Within r2SCANh, spinel CoCr2O4 [Fd-3m] is found to have a band gap by r2SCANh of 3.16 eV and an excess of the least direct gap over the band gap by r2SCANh of 0.02 eV. In the lab, it shows a band gap of 2.5 eV (single crystal, 10 K, optical conductivity onset from reflectivity).
Mn3Ti3O8 [C2/m] was studied in r2SCANh, where its band gap by r2SCANh equals 1.07 eV and its excess of the least direct gap over the band gap by r2SCANh equals 0.19 eV.
MnHAsO$_3$ [No. 4] was studied in r2SCANh, where its band gap by r2SCANh equals 4.43 eV and its excess of the least direct gap over the band gap by r2SCANh equals 0.19 eV.
MnB$_2$O$_4$ [No. 4] was studied in r2SCANh, where its band gap by r2SCANh equals 5.15 eV and its excess of the least direct gap over the band gap by r2SCANh equals 0.04 eV.
Within r2SCANh, MnAs$_2$O$_4$ [No. 4] is found to have a band gap by r2SCANh of 4.44 eV and an excess of the least direct gap over the band gap by r2SCANh of 0.00 eV.
Within r2SCANh, CrMnLiO$_3$ [No. 5] is found to have a band gap by r2SCANh of 3.30 eV and an excess of the least direct gap over the band gap by r2SCANh of 0.18 eV.
Within r2SCANh, Li2CrO3 [C2/m] is found to have a band gap by r2SCANh of 1.84 eV and an excess of the least direct gap over the band gap by r2SCANh of 0.04 eV.
spinel V$_2$ZnO$_4$ was studied in r2SCANh, where its band gap by r2SCANh equals 1.97 eV and its excess of the least direct gap over the band gap by r2SCANh equals 0.12 eV.
Within r2SCANh, FeK$_2$O$_4$ [No. 12] is found to have a band gap by r2SCANh of 2.88 eV and an excess of the least direct gap over the band gap by r2SCANh of 0.00 eV.
Within r2SCANh, FeNiNa$_2$O$_4$ [No. 2] is found to have a band gap by r2SCANh of 1.58 eV and an excess of the least direct gap over the band gap by r2SCANh of 0.17 eV.
TcRb$_2$I$_6$ [No. 225] was studied in r2SCANh, where its band gap by r2SCANh equals 1.71 eV and its excess of the least direct gap over the band gap by r2SCANh equals 0.00 eV.
CoLaO$_3$ [No. 74] was studied in r2SCANh, where its band gap by r2SCANh equals 1.87 eV. Measurements on CoLaO3 (R-3c) find a band gap of 0.3 eV.